Calculated properties

AM05 run on Zr3AlC2N2 in P3m1 finished: atomic volume = 13.7 Å³ per atom
r2SCAN run on ordered Sc0.625In0.375N in Pmmm finished: lowest optical phonon frequency at Γ (imaginary shown as negative) = 107.4 cm^-1, average lattice thermal conductivity at 300 K = 13.47 W m-1 K-1, isotopically pure lattice thermal conductivity κ_pure at 300 K, averaged over x, y and z = 13.48 W m-1 K-1
r2SCAN+D3(BJ) run on InTaO4 in C2/m finished: one-third of the trace of the high-frequency dielectric tensor = 3.921, n_avg (long-wavelength limit, mean over directions) = 1.980
r2SCAN run on Ti4CuAg in P4/mmm, keeping the Ti4AuAg lattice finished: average distance from each atom to its closest neighbor = 2.811 angstrom, average of the 12 shortest interatomic distances from the Cu site = 2.818 angstrom
r2SCAN run on TiAl3-type VPt3, +3% (100) biaxial strain, out-of-plane dimension fixed finished: average distance from each atom to its closest neighbor = 2.771 angstrom, d_min(Pt–first shell) = 2.771 angstrom, d_max from Pt to its first coordination shell = 2.857 angstrom
MACE-MPA-0+D3(BJ) (machine-learned potential) run on In2TeS4 in C2/m, -2.25% biaxial strain in the (001) plane finished: atomic volume = 25.2 Å³ per atom
HSE06 run on Zr3C in C2/m finished: DOS within ~0.4 eV of E_F = 0.625 states/eV per atom
r2SCAN+SOC run on ordered Cd0.5Hg0.5S in R3m finished: theoretical E_gap = 0.48 eV
PBEsol run on ordered BeZn0.5Cd0.5S2 in Pm, keeping the Be2ZnCdSe4 lattice finished: lowest optical phonon frequency at Γ (imaginary shown as negative) = 71.48 cm^-1, one-third of the trace of the high-frequency dielectric tensor = 5.801, n_avg (long-wavelength limit, mean over directions) = 2.408
HSE06 run on Sc2FePd in P4/mmm finished: atomic volume = 16.4 Å³ per atom
LDA run on indium(III) sulfide in C2/m (remark: doubtful: it includes the strain energy of another functional's geometry) finished: ΔH_f = -0.64 eV per atom; vs expt.: In2S3 (I41/amd): formation enthalpy = -355.8 kJ/mol, or -0.7375 eV/atom (298 K)
PET-OMat-S (machine-learned potential) run on Co2NiAl3 in C2/m, -3% (001) biaxial strain finished: strain energy E_s = 16.15 meV/atom, mean in-plane normal stress in the tension-positive convention = -7.311 GPa
r2SCAN+rVV10 run on K2CaCdBi2 in P-4m2 (remark: doubtful: it includes the strain energy of another functional's geometry) finished: ΔH_f = -0.68 eV per atom
LDA run on B2NP in R3m, +1.5% (0001) biaxial strain, out-of-plane dimension fixed finished: theoretical minimum direct band gap = 1.370 eV
HSE06 run on Pt3NbSe2Te6 in P3m1 (remark: doubtful: it includes the strain energy of another functional's geometry) finished: ΔH_f = -0.22 eV per atom
SevenNet-0 (machine-learned potential) run on MnRh2Al3 in P4/mmm, -1.5% (001) biaxial strain finished: atomic volume = 13.4 Å³ per atom
PET-OMat-S+D3(BJ) (machine-learned potential) run on Sn2GeS3Se3 in P3m1 finished: single-crystal elastic constant C44 = 8.96 GPa, Poisson's ratio (Hill) = 0.291
PBEsol run on Gd3ScN in Pm-3m finished: B_0 = 72 GPa
optPBE-vdW run on HfTa2W3C6 in P4/mmm finished: theoretical E_gap = 0.00 eV
PET-MAD-S 1.6 (machine-learned potential) run on AlPbO3 in P-31m finished: single-crystal elastic constant C44 = 10.56 GPa, Poisson's ratio (Hill) = 0.343
BLYP run on V3Nb3Pt2 in R32, on the lattice of Ta3Nb3Pt2 finished: DOS within ~0.2 eV of E_F = 1.378 states/eV per atom, spin polarization ratio near the Fermi energy = 23.18 %, largest local spin magnetic moment μ_spin = 0.454 μ_B
r2SCAN run on InGa2B2Sb5 in R3m finished: theoretical E_gap = 0.00 eV
r2SCAN run on beryllium telluride in P42/mnm finished: ΔH_f = -0.40 eV per atom
MACE-MPA-0+D3(BJ) (machine-learned potential) run on YScCO in P63mc (remark: without LO-TO splitting) finished: top zone-centre optical mode = 561 cm^-1
r2SCAN run on ScGa2 in P6/mmm finished: ΔH_f = -0.63 eV per atom
GFN1-xTB (tight binding) run on TaWMo2S8 in P3m1 (remark: doubtful: it relaxed to a cell whose proportions differ from the given one's by over 8%) finished: DOS within ~0.4 eV of E_F = 0.235 states/eV per atom
HSE06 run on Cd4SnTe5 in Imm2 finished: theoretical E_gap = 1.57 eV
HSE06 run on wurtzite ZnTe in P63mc, -2.4% biaxial strain in the (10-10) plane finished: theoretical E_gap = 2.22 eV; vs expt.: ZnTe (P63mc): band gap = 2.3 eV (nanostructure, micro-photoluminescence of single nanowires at room temperature)
r2SCAN run on CsRb3TeHI in Imm2, +1.5% shear deformation between [100] and [010] (remark: without LO-TO splitting) finished: top zone-centre optical mode = 712 cm^-1
SG4 run on MgPt6Pd in Fm-3m finished: Voigt–Reuss–Hill shear modulus = 82.83 GPa, E_Hill = 223.5 GPa, single-crystal elastic constant C11 = 322.1 GPa, single-crystal elastic constant C12 = 209.9 GPa, single-crystal elastic constant C44 = 107.6 GPa, Poisson's ratio (Hill) = 0.349
PBEsol run on Zr6RhNi in Pm-3 finished: ΔH_f = -0.21 eV per atom
vdW-DF-C09 run on NbIrIn in P-62m (remark: doubtful: it includes the strain energy of another functional's geometry) finished: ΔH_f = -0.26 eV per atom